FeNi intermetallic (space group R-3m, #166) by PW91 -> mean atomic volume 11.3 Å³/atom [expt.: FeNi (P4/mmm): volume 11.49 Å³/atom (diffraction)]
tetragonal molybdenum(IV) oxide by PBEsol -> mean atomic volume 11.2 Å³/atom [expt.: volume 11.02 Å³/atom (diffraction)]
4H-copper (space group P6_3/mmc, #194) by GFN1-xTB (tight binding) -> mean atomic volume 14.0 Å³/atom [expt.: Cu (Fm-3m): volume 11.50 Å³/atom (diffraction)]
titanium(IV) oxide (space group P3_221, #154) by SevenNet-l3i5 (machine-learned potential) -> mean atomic volume 20.2 Å³/atom [expt.: TiO2 (P42/mnm): volume 10.41 Å³/atom (diffraction)]